Simulation summary

Q: What does DFT-LDA give for Li2VNbO6 in No. 148?
A: The mean atomic volume is 9.5 A^3/atom.

Task: estimate the GGA-PBEsol result for ScAlPAs in No. 31.
Answer: D_calc 3.326 g/cc, ⟨d_NN⟩ 2.436 Å, a-axis length 4.086 Å, unit-cell edge length b 7.732 Å, unit-cell parameter c 5.620 Å and average of the 4 shortest interatomic distances from the Sc site 2.652 Å

Task: estimate the WC result for NiCuAl in Imm2 (remark: doubtful: it includes the strain energy of another functional's geometry).
Answer: formation energy per atom -0.35 eV/atom

Q: What does r²SCAN give for rhombohedral bismuth ferrite (+2.25% (0001) biaxial strain) (remark: doubtful)?
A: The electron effective mass is 3.94 m₀.

Q: What does GGA-PBEsol give for Zn3PBi in No. 25 (+0.8% (001) biaxial strain)?
A: The longest center-to-vertex distance in the P coordination polyhedron is 2.496 Å and the strain component in the direction normal to (001) is -1.050 %.

Task: estimate the GGA-PBEsol result for Mn5O8 in No. 12 (-1.2% uniaxial deformation along [010]).
Answer: largest single-site spin moment (m_max) 3.904 μ_B
As measured, unstrained Mn5O8 (C2/m) has an ordered moment of 2.4 μB (for Mn, 9 K, neutron powder diffraction).

Q: What does GGA-PBEsol give for PdNi in No. 164?
A: The DOS within ~0.2 eV of E_F is 1.962 states/eV per atom, the Fermi velocity averaged over the Fermi surface is 2.055 10⁵ m/s, the electron spin polarization in an energy window around E_F is -74.10 % and the largest single-site spin moment (m_max) is 0.786 μ_B.

Q: What does GGA-PBE give for MnFePd6 in No. 225?
A: The DOS within ~0.2 eV of E_F is 0.765 states/eV per atom and the largest single-site spin moment (m_max) is 3.752 μ_B.